DFT results

Zr7Co2Au2 [Imm2] was studied in r²SCAN, where its atomic volume equals 20.1 Å3/atom. Mg2HfPd9 intermetallic [P4/mmm] was studied in r²SCAN, where its atomic volume equals 15.4 Å3/atom. La5AgAl2 intermetallic [I4/mcm] was studied in r²SCAN, where its atomic volume equals 31.3 Å3/atom. Within r²SCAN, Er1 N2 P1 [P21/m] is found to have an atomic volume of 14.1 Å3/atom. As1 Pd1 Rb1 S4 [I4/mcm] was studied in r2SCAN+rVV10, where its atomic volume equals 29.0 Å3/atom. Within r²SCAN, gallium fluoride (GaF3) [Pnma] is found to have an atomic volume of 11.8 Å3/atom. When GaF3 (R-3c) is measured, the volume is 11.77 Å³/atom (293 K, diffraction). Sr3ZnAl3 intermetallic [C2/m] was studied in r²SCAN, where its atomic volume equals 29.3 Å3/atom. rubidium lanthanum neptunium telluride (Rb2LaNpTe4) [P2/m] was studied in r2SCAN+rVV10, where its atomic volume equals 39.6 Å3/atom. barium rhodium silver oxide (Ba5RhAg2O) [Cmc21] was studied in r²SCAN, where its atomic volume equals 36.1 Å3/atom. K4Nd3TbSe8 [R-3m] was studied in r2SCAN+rVV10, where its atomic volume equals 30.0 Å3/atom. BaSr2Ga intermetallic [Cmcm] was studied in r²SCAN, where its atomic volume equals 43.4 Å3/atom. Within r²SCAN, Zn6Ga12Al intermetallic [R-3] is found to have an atomic volume of 17.6 Å3/atom. Cs2 Ga1 O10 P3 [P21/c] was studied in r²SCAN, where its atomic volume equals 16.6 Å3/atom. strontium palladium aluminum germanide (SrPdAlGe2) [I-4m2] was studied in r²SCAN, where its atomic volume equals 19.9 Å3/atom. Within r2SCAN+rVV10, KGaCl4 [Pnna] is found to have an atomic volume of 27.8 Å3/atom. When KGaCl4 (P21/c) is measured, the volume is 29.23 Å³/atom (297 K, diffraction). Br2 Cl4 In2 Zr1 [C2/m] was studied in r2SCAN+rVV10, where its atomic volume equals 28.8 Å3/atom.